Calculated properties

crystal, symmetry, system, functional, remark, result, experimental value
Ni7Ge, No. 225, -, DFT-r2SCAN, without LO-TO splitting, highest-frequency Γ mode without LO–TO splitting 311 cm-1, -
Ti3SnH, No. 221, -, DFT-PBEsol, -, atomic volume 14 Å³ per atom, -
ZrMo2B2, I4/mmm, -, DFT-PBEsol, doubtful: the cell is unstable against strain in DFT, elastic constant C11 289.1 GPa; elastic constant C12 335.5 GPa; elastic constant C13 123.5 GPa; elastic constant C33 488.2 GPa; elastic constant C44 149.7 GPa, -
Ba2ReH7, No. 8, -0.8% biaxial strain in the (001) plane, DFT-PBEsol, -, atomic volume 14 Å³ per atom, -
Li3AlGa2O6, No. 12, -, DFT-PBEsol, -, total (electronic + ionic) dielectric constant 15, -
La2MgScNi4Ga4, No. 12, -, PET-OMat-S (machine-learned potential), -, Voigt–Reuss–Hill shear modulus 28.31 GPa; Hill-averaged Young's modulus 76.13 GPa; maximum zone-centre vibrational frequency of the computational cell 266.9 cm-1; energy relative to the composition-weighted average of LaScNi2Ga2 and LaMgNi2Ga2 in their P-3m1 forms 5.695 meV atom⁻¹; VRH Poisson's ratio 0.345; longitudinal acoustic velocity (polycrystalline average) 4.304 km s⁻¹, -
ordered Mg0.25Cd0.75, No. 221, -, DFT-r2SCAN, -, density of states within about 0.2 eV of the Fermi energy 0.353 states/eV per atom; mean Fermi velocity ⟨vF⟩ 12.81 10⁵ m/s, -
AgBi3S6, No. 2, +0.8% uniaxial strain along [010], DFT-HSE06, -, theoretical bandgap 0.0 eV, -
C-type Lu2Si2O7, -, at 16 GPa, AM05, -, "theoretical direct gap Eg,dir 4.845 eV", "Lu2Si2O7 (C2/m) at ambient pressure: optical gap 7.15 eV (10 K, exciton peak in synchrotron VUV luminescence excitation)"
K2AgSb, Cmcm, -2.25% uniaxial strain along [100], DFT-r2SCAN, -, a-axis length 10.25 Å; unit cell dimension b 8.373 Å; cell parameter along the c axis 6.279 Å; crystal density 3.794 g/cm³; mean distance to the closest neighbouring atom 3.107 Å; shortest center-to-vertex distance in the Sb coordination polyhedron 2.705 Å, -
SnPb3S3Se, No. 160, -, DFT-r2SCAN, -, average electron effective mass 0.15 mₑ, -
Ba2SSe, R-3m, -, PET-OMat-S (machine-learned potential), -, atomic volume 35 Å³ per atom, -